Computed values

When unstrained Bi2Te3 (R-3m) is measured, the volume is 33.95 Å³/atom (diffraction).
Q: What does GFN1-xTB (tight binding) give for bismuth(III) telluride (R-3m) (+1% equibiaxial strain in (0001))?
A: The volume per atom is 30 Å^3/atom.

Task: estimate the DFT (PBEsol) result for ZrNbO4 (zirconium niobium oxide) (P-4m2) (+0.75% equibiaxial strain in (001)).
Answer: volume per atom 11 Å^3/atom

Experimentally, Ag5PS4Cl2 (Amm2) has a volume of 21.53 Å³/atom (diffraction).
Q: What does PET-MAD-S 1.6 (machine-learned potential) give for Ag5PS4Cl2 (Amm2)?
A: The volume per atom is 22 Å^3/atom.

Q: What does PBE+D3(BJ) give for NbPF (P-6m2)?
A: The volume per atom is 15 Å^3/atom.

Q: What does DFT (PBEsol) give for Sc5AlN6 (C2/m)?
A: The volume per atom is 11 Å^3/atom.

Measurements on unstrained Ca3WO6 (P21/c) find a volume of 12.91 Å³/atom (diffraction).
Q: What does CHGNet 0.3.0 (machine-learned potential) give for Ca3WO6 (R-3) (-2% biaxial strain in the (0001) plane)?
A: The volume per atom is 14 Å^3/atom.

Q: What does DFT (LDA) give for WSSe (P-6m2)?
A: The volume per atom is 18 Å^3/atom.

Q: What does DFT (PBE) give for ZnTiNiO4 (zinc titanium nickel oxide) (Imma)?
A: The volume per atom is 11 Å^3/atom.